| Formula | Symmetry | System | Theory | Remark | Result | measured |
|---|---|---|---|---|---|---|
| PbGeCSi | R3m | - | DFT (PBEsol) | - | lattice constant a 3.821 Å; lattice constant c 18.72 Å; density 6.731 g/cm³; mean distance to the nearest neighbour 2.113 Å; shortest distance between two atoms 1.870 Å | - |
| CuAu-type In0.5Ga0.5P | - | cadmium replacing indium (CdIn), substituted fraction x = 1/8 | PBEsol+D3(BJ) | doubtful: it includes the strain energy of another functional's geometry | substitution energy 0.98 eV | - |
| ordered Hf0.5Ti0.5O2 | P2/c | (0 0 1) surface plane, 5.0 Å slab | DFT (PBEsol) | - | ionization potential 6.06 eV | - |
| Ir3Pt | Pmmn | - | revPBE | - | density of states within about 0.4 eV of the Fermi level 1.073 states/eV per atom | - |
| Be2Zn3Se2Te3 | Cm | antimony replacing tellurium (SbTe) (site 2 of 3), substituted fraction x = 1/9 | DFT (PBE) | doubtful: the moment doesn't fit the electron count, so bands are partly filled on this k-mesh | net spin moment of the cell 0.556 μB; largest spin moment on one atom 0.073 μB | - |
| RhIr3O8 | Cmmm | phosphorus replacing oxygen (PO) (site 2 of 3), substituted fraction x = 1/16 | DFT (PBEsol) | - | substitution energy 2.59 eV | - |
| WGeSi | Cmcm | (0 0 1) surface plane, 11.6 Å slab | DFT (r2SCAN) | doubtful: it includes the strain energy of another functional's geometry | surface energy 2.12 J/m2 | - |
| SbGaSe2Te | R3m | 2D sheet, 1-layer-thick film | PBEsol+D3 | doubtful | electron affinity 4.39 eV | - |
| ordered In0.8Ga0.2Sb0.4As0.6 | Cm | - | DFT (r2SCAN) | - | density 5.553 g/cm³; mean distance to the nearest neighbour 2.621 Å; lattice constant a 22.81 Å; lattice constant b 4.382 Å; lattice constant c 6.192 Å; β of the conventional cell 105.5 ° | - |
| HfO2 | Pca21 | (100) surface, 10.4 Å film | SCAN | - | electron affinity 2.96 eV | HfO2 (phase not stated): electron affinity = 2.5 eV |
| ordered AlAs0.75Sb0.25 | Cm | neutral aluminum vacancy (VAl) (site 4 of 4), +1.2% biaxial strain in the (10-10) plane of the ordered structure, 32-atom supercell | r²SCAN+rVV10 | doubtful: the moment doesn't fit the electron count, so bands are partly filled on this k-mesh | net spin moment of the cell 0.778 μB; largest spin moment on one atom 0.108 μB | - |
| ordered Cd0.4Zn0.6Te | I-4m2 | iodine replacing tellurium (ITe) (site 2 of 3), I doping level: 20% | HSE06+D3(BJ) | - | calculated widest gap near the Fermi level 1.146 eV; calculated gap between filled and empty levels 0.000 eV | Cd0.4Zn0.6Te (alloy, zincblende, F-43m): optical gap = 1.7 eV (film, direct, thermally evaporated, annealed at 400 C in Ar, UV-VIS-NIR spectroscopy) |
| InGaAsSb | P3m1 | Sn substituting for In, 11.1% Sn | DFT (PBE) | - | calculated gap between filled and empty levels 0.000 eV | - |
| rock-salt ZrN | Fm-3m | neutral zirconium vacancy (VZr), supercell size: 32 atoms, chemical potential limit: Zr-rich | DFT (PBE) | - | formation energy 3.00 eV | - |
| TiTaAl6 | C2/m | (0 1 0) surface plane, 9.5 Å slab | MACE-MPA-0 (machine-learned potential) | - | surface energy 1.92 J/m2 | - |
| CsKS | F-43m | - | DFT (r2SCAN) | doubtful: it includes the strain energy of another functional's geometry | formation energy -1.19 eV/atom | - |
| ordered As2S1.5Se1.5 | Cm | 2D sheet, 1-layer-thick film | DFT-LDA | - | electron affinity 4.47 eV | - |
| TiVCo2Si2 | Pmn21 | (1 0 0) surface plane, 5.4 Å slab | DFT (PBE) | - | work function 4.68 eV | - |
| ordered Ta0.5Nb0.5N | Pmm2 | - | r²SCAN+rVV10 | - | density of states within about 0.4 eV of the Fermi level 0.066 states/eV per atom | - |
| KHgAs | P63/mmc | (11-20) surface, 9.0 Å film | HSEsol | - | calculated smallest direct gap 1.405 eV | bulk KHgAs (P63/mmc): band gap = 0.14 eV (single crystal, thermal activation fit of resistivity) |
| Hf3ZrCN3 | R3m | - | DFT (PBE) | - | density of states within about 0.4 eV of the Fermi level 0.281 states/eV per atom | - |
| B1 ZnO | - | - | DFT (PBE) | - | static dielectric constant 30.2 | ZnO (P63mc): static permittivity = 8.84 (300 K, for longitudinal acoustic mode) |
| La4O4SSe | P2/m | - | PBEsol+D3(BJ) | - | calculated band gap 2.62 eV | - |
| Ti2Pd3 | Cmcm | (001) surface, 4.6 Å film | DFT (PBEsol) | - | density of states within about 0.2 eV of the Fermi level 0.969 states/eV per atom | - |